Computed values

1. ordered GeS0.2Se0.6Te0.2 in R3m: TASK calculated smallest direct gap 0.572 eV
2. HfNH in F-43m: HSE calculated smallest direct gap 3.373 eV
3. zinc-blende BP in F-43m: LDA calculated smallest direct gap 3.385 eV [measured: BP (F-43m): smallest direct gap 4.25 eV (film, photo- and electroreflectance)]
4. zinc blende Si0.5Ge0.5 in F-43m, +0.5% [110] uniaxial strain: HSE calculated smallest direct gap 2.551 eV
5. ordered In0.25Ga0.25Al0.5Sb in P-4m2: HSE calculated smallest direct gap 1.198 eV
6. ordered SnS0.4Se0.4Te0.2 in R3m: HSE03 calculated smallest direct gap 0.303 eV
7. anti-Ruddlesden-Popper Ca4Sb2O: PBEsol+D3(BJ) calculated smallest direct gap 1.170 eV
8. B3 beryllium selenide, +3.38% shear deformation between [001] and [110]: HSE calculated smallest direct gap 5.131 eV [measured: unstrained BeSe (zincblende, F-43m): smallest direct gap 5.5 eV (direct gap at zone centre)]
9. Ca3PbS4 in P4/mmm, pressurized to 8 GPa: mBJ calculated smallest direct gap 1.472 eV
10. K2HfF4BrCl in Cm, pressurized to 6 GPa: N12-SX calculated smallest direct gap 6.476 eV
11. Al3P2As in Imm2, at 3 GPa: GGA-PBEsol calculated smallest direct gap 1.374 eV
12. Hf3PbO8 in Immm: HSE calculated smallest direct gap 2.953 eV